Computed values

1. SrPb2Sb2 (space group R-3m, No. 166): rev-vdW-DF2 cell volume per atom 34.8 A^3/atom
2. Ir3Rh3Pt2Al8 (space group Fmm2), Fmm2 order with 71% unlike pairs: GGA-PBEsol cell volume per atom 13.5 A^3/atom
3. tetragonal VIr: DFT-LDA cell volume per atom 13.2 A^3/atom; vs experimental value: volume 14.00 Å³/atom (diffraction)
4. Ta2NbMo3 (space group I4/mmm, No. 139): MACE-MPA-0 (machine-learned potential) cell volume per atom 16.9 A^3/atom